First-principles data

Calculations on Cs$_{2}$AgBiCl$_{6}$ double perovskite (No. 225) with r2SCAN meta-GGA yield a computed maximum gap around the Fermi energy of 2.224 eV and a computed energy gap between occupied and unoccupied states of 2.224 eV. When Cs2AgBiCl6 (Fm-3m) is measured, the optical gap is 2.61 eV (UV-vis absorption).
With AM05, we obtain for the (100) surface of HfNb3Ti2C6 (C2/m) (6.6 Å film) a work function of 3.7 eV.
Calculations on a (110)-oriented surface of C2 Hf1 Ti1 (No. 123) (t$_{film}$ = 4.5 Å) with rev-vdW-DF2 (remark: doubtful) yield a work function of 3.7 eV.
With PET-MAD-S 1.6 (machine-learned potential), we obtain for sphalerite-type CdTe a Voigt–Reuss–Hill shear modulus of 9.15 GPa, a Hill-averaged Young's modulus of 25.36 GPa, a C11 of 43.36 GPa, a C12 of 33.72 GPa, a C44 of 14.03 GPa and a Poisson's ratio (Voigt–Reuss–Hill average) of 0.386. When it is measured, the shear modulus is 14 GPa (polycrystal, 298 K), the Young's modulus is 36.52 GPa (cubic), the C11 is 53.3 GPa (single crystal, 293 K, ultrasonic), the C12 is 36.5 GPa (zinc blende), the C44 is 19.6 GPa (zinc blende) and the Poisson's ratio is 0.4.
With PBEsol+D3(BJ), we obtain for an atomically thin sheet of H1 Li1 O1 (No. 129) (4-layer) an electron affinity of 1.0 eV.
Calculations on a (001)-oriented surface of As1 Fe1 Ga1 Mn1 (No. 4) (t$_{film}$ = 14.0 Å) with DFT (PBEsol) yield a magnetic moment per atom of 0.9 μB per atom.
Calculations on Ba2 O6 Pb1 Zr1 (No. 123) with vdW-DF-C09 (remark: doubtful: the gap is so narrow that the bands may be crossed or inverted) yield a computed energy gap of 0.0 eV.
With r2SCAN meta-GGA, we obtain for the (100) surface of TiRuO4 (P-421m) (7.0 Å film) a mean nearest-neighbour distance of 1.865 Å, a separation of the film's two opposite outermost atomic planes of 6.759 Å and a shortest nearest-neighbor distance of 1.793 Å.
With DFT (PBEsol), we obtain for the (010) surface of In2Hf2O7 (C2/m) (9.0 Å film) a specific surface energy of 0.9 J/m².
With DFT (PBEsol), we obtain for a neutral lithium vacancy ($\mathrm{V_{Li}}$) in Li2 S1 (No. 71) (biaxially strained by +3.6% in the (110) plane, cell of 24 atoms) a computed maximum gap around the Fermi energy of 3.258 eV and a computed energy gap between occupied and unoccupied states of 0.000 eV.
Calculations on orthorhombic tridymite (SiO$_{2}$) (No. 20) with HSE06 hybrid DFT yield a computed minimum direct band gap of 7.340 eV. Experimentally, SiO2 (P42/mnm) has an optical gap of 8.75 eV (single crystal, 290 K, optical absorption threshold).
With MEAM (force field), we obtain for the (110) surface of Cu (Fm-3m) (7.5 Å film) a specific surface energy of 1.4 J/m². When Cu (Fm-3m) is measured, the mean surface energy is 1.78 J/m².
With PW91, we obtain for the (11-20) surface of PtSeTe (P3m1) (3.9 Å film) a valence band maximum below the vacuum level of 4.3 eV.
With DFT (PBE), we obtain for mercury incorporated on the gallium sublattice ($\mathrm{Hg_{Ga}}$) (site 2 of 2) in Al2 As5 Ga3 (No. 8) (1/9 substitution) a length of lattice vector a of 7.064 Å, a b of 20.46 Å, a length of lattice vector c of 4.081 Å, an average distance from the dopant site to its 4 nearest neighbors of 2.637 Å and a relative change in volume per atom of 1.273 %.
With DFT (PBEsol), we obtain for tungsten incorporated on the indium sublattice ($\mathrm{W_{In}}$) in corundum-type In$_{2}$O$_{3}$ (No. 167) (1/12 substitution) (remark: doubtful) a length of lattice vector c of 14.62 Å.
With PET-OMat-S (machine-learned potential), we obtain for Ge1 Se2 Sn1 (No. 26) (remark: doubtful: it includes the strain energy of another functional's geometry) a formation energy per atom of -0.3 eV per atom.